Simulation summary

* ThCuPO (space group P4/nmm): r2SCAN lattice constant a 3.893 Å, lattice constant c 8.305 Å, density 9.039 g/cm³, mean distance to the nearest neighbour 2.392 Å, shortest distance from P to its first shell of neighbours 2.396 Å, longest distance from P to its first shell of neighbours 2.396 Å; vs measured: a = 3.894 Å
* RhCo2Ir2Al5 (space group P4/mmm): PBEsol+DMFT largest lasting moment of a d shell in the paramagnet 0.246 μB, largest instantaneous moment of a d shell 1.349 μB, mass enhancement of the quasiparticles 1.446
* Ag2ZnSnS2Te2 (space group P1, No. 1): r2SCAN (remark: doubtful: it includes the strain energy of another functional's geometry) energy relative to the Fmm2 order 64.20 meV/atom
* ZrGeO4 (space group I41/amd, No. 141): HSE06 (remark: doubtful) hole mass (harmonic mean over directions) 2.301 m_e
* BaZrO3 (space group I4/mcm, No. 140), strained +6.75% in shear between [100] and [001]: DD-r2SCANH computed band gap 5.28 eV; vs measured: unstrained BaZrO3 (cubic perovskite, Pm-3m): band gap 5.3 eV
* Na2BiFeO4 (space group P2/m, No. 10): HSE06 computed band gap 1.96 eV
* Y3AlTe6 (space group R-3, No. 148), P = 2 GPa: GW (G0W0@HSE06) computed smallest direct gap 1.963 eV
* Sc3SiCP2N (space group Pm, No. 6): MACE-MPA-0 (machine-learned potential) energy of formation -0.93 eV/atom
* TaNb2 (space group Cmmm, No. 65): SevenNet-l3i5 (machine-learned potential) lowest optical phonon at the zone centre (negative if imaginary) 79.74 cm⁻¹
* Zr2TiCo2Si3 (space group Cmc21, No. 36), biaxial ε_∥ = -1%, (001) plane: BEEF-vdW density of states within about 0.4 eV of the Fermi level 0.790 states/eV per atom
* Nb3Ru (space group Cmcm, No. 63): PBEsol density of states within about 0.2 eV of the Fermi level 0.608 states/eV per atom
* Sc6PtS2 (space group P-62m, No. 189): PET-OMAD-S (machine-learned potential) energy of formation -1.07 eV/atom